Q: What does PBEsol give for orthorhombic NbTaO5 (Pmc2_1, orthorhombic)?
A: The lattice constant a is 3.558 Å, the lattice constant b is 5.683 Å, the lattice constant c is 11.97 Å, the density is 4.854 g/cm³, the mean distance to the nearest neighbour is 1.855 Å and the mean distance from Nb to its 5 nearest neighbours is 1.921 Å.

Q: What does r2SCAN+SOC give for monoclinic ordered Mg0.4Cd0.6Se0.4Te0.6 (Cm, monoclinic) (remark: doubtful: it includes the strain energy of another functional's geometry)?
A: The energy of formation is -0.87 eV/atom.

Q: What does HSEsol give for an orthorhombic Mo5V6Ti(010) slab (Cmmm, orthorhombic) (12.9 Å thick film)?
A: The density of states within about 0.2 eV of the Fermi level is 0.826 states/eV per atom.

Q: What does HSE06 give for CsS3 (P-1)?
A: The lattice constant a is 4.876 Å, the lattice constant b is 9.498 Å, the lattice constant c is 11.60 Å, the density is 2.860 g/cm³, the mean distance to the nearest neighbour is 2.421 Å and the shortest distance between two atoms is 2.026 Å.
When it is measured, a = 4.658, b = 9.174, c = 11.537 Å (single crystal, 293 K, single-crystal X-ray diffraction, on the paper's own axes) and the density is 3.076 g/cm³ (triclinic).

Q: What does HISS give for a (010) surface slab of calcium zirconate (~10 Å thick, indexed on the ordered crystal's axes)?
A: The electron affinity is 1.07 eV.

Task: estimate the r2SCAN+rVV10 result for Ni_Ge in β-germanium nitride (8.33% Ni-doped).
Answer: net spin moment of the cell 4 μB and largest spin moment on one atom 1.854 μB

Task: estimate the PBEsol result for tetragonal MoNb8 (I4/mmm, tetragonal).
Answer: density of states within about 0.2 eV of the Fermi level 1.307 states/eV per atom, shear modulus (Hill average) 24.46 GPa, Young's modulus (Hill average) 70.36 GPa, elastic constant C11 273.8 GPa, elastic constant C12 143.5 GPa and elastic constant C13 150.2 GPa

Task: estimate the DSH result for monoclinic ordered Cs2TlRhBr0.5Cl5.5 (Pm, monoclinic) (middle pair) (remark: doubtful: the step to a band edge, which was taken from another method's bands, may not hold here).
Answer: calculated widest gap near the Fermi level 5.064 eV and calculated gap between filled and empty levels 5.064 eV